First-principles data

Within HSE06, Nb2VMo5 [I4/mmm] is found to have a DOS near E_F (about ±0.4 eV) of 0.467 states/eV per atom.
Within HSE06, neutral V_Ti in TiAl₇ intermetallic [Fm3̄m, #225] (32-atom cell) is found to have a DOS near E_F (about ±0.4 eV) of 0.428 states/eV per atom.
Within TM, awaruite (Ni₃Fe) is found to have a DOS near E_F (about ±0.4 eV) of 0.766 states/eV per atom, a spin polarization around the Fermi energy of -62.03 % and a highest spin moment of any atom of 2.912 Bohr magnetons. In the lab, it shows an ordered moment of 2.75 μB (for Fe, neutron diffraction).
Within HSE06, Si_C (next to 3 Nb and 3 V) in tantalum niobium vanadium carbide TaNb₄VC₃ [P3m1, #156] (1 in 12) is found to have a DOS near E_F (about ±0.4 eV) of 0.331 states/eV per atom.
In substituting for Sn in La3SnO3 [C2/m] (1 in 4) was studied in r2SCAN (remark: doubtful: the average over energy may be far from the value at the Fermi level itself, and can even change the other way), where its DOS near E_F (about ±0.4 eV) equals 0.191 states/eV per atom.
Within PBEsol, neutral V_O (5-fold site) in calcium iridium oxide Ca₂IrO₄ [Cmmm, #65] (28-atom cell) is found to have a DOS near E_F (about ±0.4 eV) of 0.475 states/eV per atom.
Within r2SCAN, a freestanding sheet of S3 Se1 Ta1 W1 is found to have a DOS near E_F (about ±0.4 eV) of 0.379 states/eV per atom.
Within HSE06, neutral V_Ni (12-fold site) in ZrNi₁₂ intermetallic [I4/mmm, #139] (26-atom cell) is found to have a DOS near E_F (about ±0.4 eV) of 0.343 states/eV per atom, a spin polarization around the Fermi energy of -12.15 %, a net μ_spin per cell of 16.48 Bohr magnetons and a highest spin moment of any atom of 0.965 Bohr magnetons.